DFT results

| Compound | Symmetry | System | Theory | Remark | Result | lab value |
|---|---|---|---|---|---|---|
| Ni2AgPb | #139 | - | LDA | - | near-Fermi-level density of states (DOS, window half-width ≈ 0.4 eV) 0.678 states/eV per atom | - |
| ordered Pd2Te0.5S0.5 | #164 | SL with (m, n) = (2, 2) | r2SCAN | - | theoretical energy band gap 0.00 eV | - |
| Ti2C | I41/amd | - | PBEsol | - | average volume per atom 13.0 Å³ per atom | - |
| Hf2CoIrNi2Si6 | #160 | SL with (m, n) = (2, 2) | r2SCAN | - | ρ 8.237 g/cm3; mean nearest-neighbour (NN) spacing 2.370 Å; a-axis lattice constant 3.922 Å; c 81.18 Å; average distance from Co to its 8 nearest neighbors 2.391 Å; average distance from Ir to its 8 nearest neighbors 2.495 Å | - |
| Ag3Au3Sn2 | Pmm2 | 1 + 1 superlattice | v2-sregTM | - | near-Fermi-level density of states (DOS, window half-width ≈ 0.4 eV) 0.298 states/eV per atom | - |
| ZrTiGe2O8 | I-4m2 | 1 + 1 superlattice | MS2 | doubtful: it includes the strain energy of another functional's geometry | ΔEf -2.48 eV atom⁻¹ | - |
| MnP-type IrSi | Pnma | - | PBEsol | - | ΔEf -0.73 eV atom⁻¹ | formation enthalpy = -129 kJ/mol |
| Sr4CuAuBi2 | #129 | SL with (m, n) = (2, 2) | PBEsol | - | average volume per atom 30.1 Å³ per atom | - |
| CuRuAl2 | #123 | SL with (m, n) = (2, 2) | HSE06 | - | theoretical energy band gap 0.00 eV | - |
| La2Se3 | #11 | - | PBEsol | - | a-axis lattice constant 8.247 Å; b 4.222 Å; c 8.423 Å; ρ 5.836 g/cm3; mean nearest-neighbour (NN) spacing 2.930 Å; lattice parameter β (conventional cell) 92.83 degrees | La2Se3 (I-43d): density = 6.32 g/cm³ |
| GdErB3C2 | Pmmm | 2 + 2 superlattice | r2SCAN | - | average volume per atom 12.1 Å³ per atom | - |
| ScTi2Co | #11 | - | r2SCAN | - | a-axis lattice constant 5.867 Å; b 3.071 Å; c 7.684 Å; ρ 4.859 g/cm3; mean nearest-neighbour (NN) spacing 2.447 Å; lattice parameter β (conventional cell) 99.74 degrees | - |
| CsCN | #160 | - | PBEsol | - | average volume per atom 24.3 Å³ per atom | - |
| V2GaC MAX phase | - | - | MACE-MPA-0 (machine-learned potential) | - | ΔEf -0.54 eV atom⁻¹ | - |
| Mn2Ga2Se5 | - | sheet | LDA | not the ground state | near-Fermi-level density of states (DOS, window half-width ≈ 0.2 eV) 0.314 states/eV per atom; largest single-site spin moment (m_max) 4.071 Bohr magnetons | - |
| Sr3MgSe4 | #123 | - | r2SCAN | - | average volume per atom 28.7 Å³ per atom | - |
| antiperovskite Sc3InN | Pm-3m | - | PBEsol | - | theoretical energy band gap 0.00 eV | - |
| FeCoNi2 | #25 | - | LDA (VWN) | - | near-Fermi-level density of states (DOS, window half-width ≈ 0.4 eV) 0.935 states/eV per atom; spin polarization near EF -37.71 %; largest single-site spin moment (m_max) 2.691 Bohr magnetons | - |
| rhombohedral BaTiO3 | #160 | - | rigid-ion Morse (force field) | doubtful | average volume per atom 12.8 Å³ per atom | volume = 12.84 Å³/atom (diffraction) |
| YNi2B2C | #139 | - | MN12-L | - | theoretical energy band gap 0.00 eV | band gap = 0 eV (a metal, no gap) |
| Nb2NiPt | #10 | SL with (m, n) = (2, 2) | PBEsol | - | average volume per atom 14.9 Å³ per atom | - |
| SrZrAs2 | P63/mmc | - | PBEsol | - | ΔEf -1.16 eV atom⁻¹ | - |
| SrCaCo4Ga4 | #13 | SL with (m, n) = (2, 2) | PBEsol | - | average volume per atom 17.2 Å³ per atom | - |
| Am2O2BrCl | #99 | SL with (m, n) = (1, 1) | PBEsol | - | largest single-site spin moment (m_max) 6.024 Bohr magnetons | - |
| HfTiAs | I4/mmm | 1 + 1 superlattice | MS1 | doubtful: it includes the strain energy of another functional's geometry | ΔEf -0.68 eV atom⁻¹ | - |
| Fe3Co3Ni2 | #10 | SL with (m, n) = (1, 1) | PET-OMat-S (machine-learned potential) | - | average volume per atom 11.2 Å³ per atom | - |
| MgPbBi2 | #123 | - | MS-B86bl | - | theoretical energy band gap 0.00 eV | - |
| Nb4P2BN | #164 | SL with (m, n) = (1, 1) | PET-OMat-S (machine-learned potential) | - | ΔEf -0.84 eV atom⁻¹ | - |
| IrGa2 | #12 | - | PET-OMAD-S (machine-learned potential) | - | average volume per atom 15.2 Å³ per atom | IrGa2 (Cmcm): volume = 15.32 Å³/atom (diffraction) |
| IrTeF | #156 | - | PET-MAD-S 1.6+D3(BJ) (machine-learned potential) | - | ΔEf -0.66 eV atom⁻¹ | - |
| SrCaAg2AsP | #156 | SL with (m, n) = (1, 1) | HSE06 | - | me* 0.06 mₑ | - |
| TiFe2Ga | #123 | - | r2SCAN | doubtful: it relaxed to a cell whose proportions differ from the given one's by over 8% | near-Fermi-level density of states (DOS, window half-width ≈ 0.4 eV) 0.579 states/eV per atom; spin polarization near EF -19.18 %; G_VRH 79.73 GPa; VRH Young's modulus 197.9 GPa; C11 205.2 GPa; C12 114.3 GPa | - |